Computed values

Germanium incorporated on the arsenic sublattice in SrAg₄AsSb in R3m (substitution level 1/4) was studied in PBEsol, where its energy of substitution equals 0.47 eV.
Within PBEsol, the (11-20) surface of TlSbPBr in R3m (4.0 Å film) is found to have a CBM depth below vacuum of 3.63 eV.
Within PBEsol, the (010) CoNiGeSi surface in P2₁/m (6.5 Å thick layer) is found to have a γ_surf of 2.09 J/m^2.
the lanthanum yttrium aluminum oxide LaYAl₂O₆ in R32 was studied in PBEsol, where its average electronic part of the relative permittivity equals 4.497, its static refractive index n(0) averaged over directions equals 2.121 and its optical anisotropy Δn (n_e − n_o) equals -0.038.
Within PBEsol, antimony incorporated on the cadmium sublattice in cadmium indium oxide CdIn₂O₄ in I4₁/amd (substitution level 1/4) (remark: doubtful) is found to have an energy of substitution of 1.14 eV.
the titanium ruthenium oxide TiRuO₃ in R3c was studied in PBE, where its theoretical density equals 6.299 g cm⁻³, its mean nearest-neighbour distance equals 1.979 Å, its cell parameter a equals 4.873 Å, its unit cell dimension c equals 15.15 Å and its average bond length from Ti to its 6 closest atoms equals 2.036 Å.
When Y2O3 (Ia-3) is measured, the volume is 15.07 Å³/atom (298 K, diffraction). Y2O3 in R-3c was studied in PET-OMat-S (machine-learned potential), where its average volume per atom equals 14.8 Å^3/atom.
The neutral tellurium vacancy (site 2 of 2) in a sheet of molybdenum telluride MoTe₂ (36-atom simulation cell, Te-rich chemical potentials) was studied in r2SCAN, where its E_form equals 1.86 eV.
AlNbAs₂Br₂ in Pm was studied in MS2, where its hole effective mass m_h* harmonically averaged over directions equals 0.716 m_0.
Within PBE, lead incorporated on the indium sublattice in potassium sodium indium phosphide K₂NaInP₂ in C2/c (substitution level 1/4) is found to have an energy of substitution of 1.13 eV.
Within PBE, intermetallic Li₂AgAl in F4̄3m is found to have a N(E) within ~0.2 eV of E_F of 0.321 states/eV per atom and an avg. Fermi velocity v_F of 9.977 10⁵ m/s.
Within AM05, phosphorus incorporated on the selenium sublattice in mercury selenide HgSe in R3m ((111)-oriented, in-plane biaxial strain of -1.2%, 1 of 16 sites doped) is found to have an energy of substitution of 0.87 eV.
A sheet of SiSSe in P3m1 (3 layers) was studied in optB88-vdW, where its cleavage energy E_cl equals 0.37 J/m^2.
Within rev-vdW-DF2, the (100) Si₃CGe₂ surface in I4̄m2 (5.4 Å thick layer) (remark: doubtful: it includes the strain energy of another functional's geometry) is found to have a γ_surf of 1.19 J/m^2.
Within r2SCAN, platinum at a substitutional site in hcp Ru in P6₃/mmc (substitution level 1/36) (remark: doubtful: it includes the strain energy of another functional's geometry) is found to have an energy of substitution of -0.03 eV.
A (110) film of SiS₂ (≈10 Å thick, S → Te substitution at the outermost S sites) was studied in PBE, where its ionization energy equals 5.78 eV.
Within PBE, a neutral Sn-on-Ge antisite in Sn2CGe in P-4m2 (32-atom cell) is found to have a N(E) within ~0.4 eV of E_F of 0.244 states/eV per atom.
The (010) surface of TiSi in Cmmm (10.5 Å film) was studied in vdW-DF-cx, where its WF equals 3.80 eV.
Within PET-OMAD-S (machine-learned potential), TiAlC2 in R-3m is found to have a C44 of 89.44 GPa, a Poisson's ratio (Hill) of 0.318, a longitudinal acoustic velocity (polycrystalline average) of 9.698 km s⁻¹, a transverse acoustic velocity v_T in polycrystalline form of 5.006 km s⁻¹ and a θ_D from elastic constants of 780.5 K.
Within PET-OMat-S (machine-learned potential), the barium tin lead sulfide Ba₂SnPbS₄ in P2₁ is found to have a formation energy per atom of -1.31 eV/atom.
ordered AgAlSe₀.₅S₁.₅ in C2 was studied in PBEsol, where its average volume per atom equals 21.5 Å^3/atom.
Germanium incorporated on the silicon sublattice in platinum silicide Pt₂Si in I4/mmm (substitution level 1/8) was studied in PBE, where its N(E) within ~0.4 eV of E_F equals 0.280 states/eV per atom.
The neutral silicon vacancy in hafnium silicide Hf₅Si₃ in P6₃/mcm (32-atom host supercell) was studied in PBE, where its N(E) within ~0.4 eV of E_F equals 0.605 states/eV per atom.
As measured, the (110) surface of InSb (F-43m) has an ionisation energy of 4.77 eV (single crystal, (110) face, 300 K, p-type, 5e14 cm-3, photoelectric emission). the (110) InSb-I surface (4.7 Å thick layer) was studied in PBE, where its ionization energy equals 4.81 eV.